First-principles data

Sc4Se3SCl4 [Fmm2] (+2% biaxial strain in the (001) plane, other dimensions held) was studied in DD-RSH-CAM, where its theoretical E_g (direct) equals 3.485 eV.
Within GGA-PBEsol, tetragonal TaAsO5 [#129] (uniaxial strain ε = -2.4% along [110]) is found to have a static dielectric constant κ of 16.5.
Within PET-OMAD-S (machine-learned potential), trigonal SrCaLi2Sn2 [#164] is found to have a K_0 of 30 GPa.
Within r²SCAN, BaSrFe4P2As2 [Amm2] is found to have an enthalpy of formation of -0.57 eV atom⁻¹.
Within GGA-PBEsol, monoclinic Ba3CaAg4Sn4 [#5] is found to have a longitudinal acoustic velocity (polycrystalline average) of 3.367 km s⁻¹, a transverse elastic wave velocity in the polycrystal of 1.864 km s⁻¹ and a Debye temperature from elastic constants of 204.9 K.
hexagonal ZnS [#186] (at p = 2.5 GPa) was studied in GGA-PBEsol, where its lowest optical-branch frequency at the BZ center (negative for an imaginary mode) equals 19.68 1/cm, its orientationally averaged electronic relative permittivity ε_r,∞ equals 6.083, its orientationally averaged refractive index in the long-wavelength limit equals 2.466 and its Δn (n_e − n_o) equals 0.003. When ZnS (cubic, F-43m) at ambient pressure is measured, the electronic permittivity is 5.13. When ZnS (phase not stated) at ambient pressure is measured, the refractive index is 2.356 (298 K). When ZnS (wurtzite, P63mc) at ambient pressure is measured, the size of the birefringence is 0.004 (single crystal, at 1400 nm).
Within r2SCAN+SOC, orthorhombic Sr2PtZn [#38] is found to have an enthalpy of formation of -0.61 eV atom⁻¹.
Within r²SCAN, tetragonal AuIn2 [#140] is found to have a lowest optical-branch frequency at the BZ center (negative for an imaginary mode) of 27.05 1/cm.
Within PBEsol+D3(BJ), rhombohedral GaAl4P4As [#160] (remark: doubtful: it includes the strain energy of another functional's geometry) is found to have an enthalpy of formation of -0.44 eV atom⁻¹.
Within PBEsol+DMFT, tetragonal TaNbW6 [#123] is found to have a theoretical bandgap energy of 0.00 eV.
rhombohedral Mg2GaBiO6 [#146] (biaxial ε_∥ = -3%, (10-10) plane) was studied in GGA-PBEsol, where its lowest optical-branch frequency at the BZ center (negative for an imaginary mode) equals 177.6 1/cm, its orientationally averaged electronic relative permittivity ε_r,∞ equals 5.108 and its orientationally averaged refractive index in the long-wavelength limit equals 2.260.
Tl2PtCl6 [Fm-3m] was studied in r²SCAN, where its volume equals 26.3 Å3/atom. When Tl2PtCl6 (Fm-3m) is measured, the volume is 25.79 Å³/atom (diffraction).
Within LDA, rhombohedral Pb5Ge2Si3 [#160] is found to have a volume of 27.2 Å3/atom.
trigonal CsLiCdO2 [#156] was studied in MACE-MPA-0 (machine-learned potential) (remark: without LO-TO splitting), where its top zone-centre optical mode equals 459 1/cm.
Within LAK, tetragonal Ga2PN [#123] (+2.4% (001) biaxial strain, out-of-plane dimension fixed) is found to have a DOS within ~0.2 eV of E_F of 0.457 states/eV per atom, an average band velocity magnitude at E_F of 4.611 10⁵ m/s, a ΔE vs. the undeformed cell of 13.80 meV atom⁻¹ and a mean in-plane normal stress in the tension-positive convention of 5.780 GPa.
Within optB88-vdW, trigonal Pt4Se7S [#156] (remark: doubtful: it includes the strain energy of another functional's geometry) is found to have a formation energy referenced to the P-3m1 phases of PtS2 and PtSe2 of 3.900 meV atom⁻¹.